DFT-PBEsol run on Mg₂Pb₂SSe₃ in P3m1, on the lattice of Mg2Hg2SSe3 finished: lowest Γ-point phonon frequency excluding acoustic modes (imaginary reported as negative) = -36.52 cm-1
DFT-PBEsol run on Cu₂IrZn in P4/mmm (remark: without LO-TO splitting) finished: maximum zone-center phonon frequency (no LO-TO splitting) = 244 cm-1
DFT-HSE06 run on Br₂Cl₄Cs₂Te in I4/mmm finished: theoretical smallest valence-to-conduction band gap at the same k-point = 3.377 eV, hole eff. mass (directional harmonic avg.) = 1.565 m_0, G_H = 4.66 GPa, isotropic Young's modulus in the Voigt–Reuss–Hill (VRH) scheme = 11.80 GPa, elastic modulus C11 = 15.42 GPa, elastic modulus C12 = 4.59 GPa
DFT (LDA) run on AlGaNi₂ in P6₃/mmc finished: near-Fermi-level density of states (DOS, window half-width ≈ 0.2 eV) = 0.443 states/eV per atom
DFT-HSE06 run on CoLi₂O₂S₂Sr₂ in I4/mmm, +1.5% uniaxial strain along [001] finished: net spin moment = 0.30 μB per atom
DFT-PBEsol run on hcp strontium (remark: without LO-TO splitting) finished: maximum zone-center phonon frequency (no LO-TO splitting) = 96 cm-1
WC run on Cu₂SbSn in R3̄m, on the lattice of Au2SnSb finished: near-Fermi-level density of states (DOS, window half-width ≈ 0.2 eV) = 0.496 states/eV per atom, mean magnitude of the group velocity on the Fermi surface = 8.379 10⁵ m/s
PET-OMat-S (machine-learned potential) run on Ge₃Mg₂Pd₂SnSr₂ in C2 finished: v_t (polycrystal) = 2.321 km s⁻¹, elastic Debye temperature θ_D = 272.9 K
DD-r2SCANH run on FrInO₂ in I4̄2d, +2% uniaxial strain along [100], other dimensions held finished: theoretical energy gap = 4.19 eV
DFT-HSE06 run on HfPdZn₂ in P4/mmm finished: lowest Γ-point phonon frequency excluding acoustic modes (imaginary reported as negative) = 77.63 cm-1
DFT-PBEsol run on Cd₃STe₃Zn in P3m1 (remark: doubtful: the gap is so narrow that the bands may be inverted) finished: electron effective mass = 0.06 m_0
DFT-PBEsol run on theta-Al2O3 in C2/m, -1% uniaxial strain along [010] finished: theoretical smallest valence-to-conduction band gap at the same k-point = 4.897 eV [experiment: unstrained Al2O3 (α, R-3c): band gap = 8.8 eV (direct)]
SevenNet-0 (machine-learned potential) run on Cu₃Mg₂Zn in R3̄m (remark: without LO-TO splitting) finished: maximum zone-center phonon frequency (no LO-TO splitting) = 285 cm-1
DFT-HSE06 run on AuLaOSe in P4/nmm (remark: doubtful: it includes the strain energy of another functional's geometry) finished: formation energy = -1.99 eV per atom
DFT (LDA) run on Cu₂GeS₃TeZn in Cm finished: formation energy = -0.42 eV per atom
HISS run on AgLi₃ in Cmmm finished: near-Fermi-level density of states (DOS, window half-width ≈ 0.2 eV) = 0.340 states/eV per atom, mean magnitude of the group velocity on the Fermi surface = 8.509 10⁵ m/s
DFT-r2SCAN run on AlB₂N₄Sc in Pm (remark: doubtful: the cell and its end members may not have kept one structure) finished: E_mix (ref. ScAl₃N₄ and ScB₃N₄, both Pm) = 133.2 meV atom⁻¹
DFT-r2SCAN run on TiZn₃Zr₂ in P4/mmm finished: formation energy = -0.29 eV per atom
DFT-r2SCAN run on Si₆TiVW in Fmm2 finished: room-temperature resistivity = 23.3 micro-ohm cm
DFT-r2SCAN run on Rh₂Ta in Cmmm, +0.8% biaxial strain in the (001) plane (remark: without LO-TO splitting) finished: maximum zone-center phonon frequency (no LO-TO splitting) = 234 cm-1
DFT-HSE06 run on Cu₆TaVZn₄ in I4/mmm, +2.4% shear strain between [110] and [001] finished: theoretical energy gap = 0.00 eV
DFT-r2SCAN run on Ba2HfZrO6 in Fm-3m (remark: without LO-TO splitting) finished: maximum zone-center phonon frequency (no LO-TO splitting) = 814 cm-1
DFT-r2SCAN run on silver metaphosphate in C2/m finished: hole eff. mass (directional harmonic avg.) = 1.142 m_0
DFT-PBEsol run on LuNi2B2C in I4/mmm, +1.5% uniaxial strain along [001], other dimensions held finished: near-Fermi-level density of states (DOS, window half-width ≈ 0.2 eV) = 0.513 states/eV per atom, isotropically averaged Drude plasma energy = 4.661 eV, in-plane Drude plasma frequency = 4.682 eV, bare c-axis plasma frequency ω_p,c = 4.620 eV, product of resistivity and electron mean free path, averaged over directions = 9.627 10⁻¹⁶ Ω m², basal-plane ρλ = 9.721 10⁻¹⁶ Ω m² [experiment: LuNi2B2C (I4/mmm): plasma energy = 3.3 eV (in the basal plane, at room temperature, by infrared reflectance, on a single crystal); unstrained LuNi2B2C (I4/mmm): plasma energy = 4 eV (quoted from Bommeli et al. 1997), plasma energy = 4 eV (single crystal)]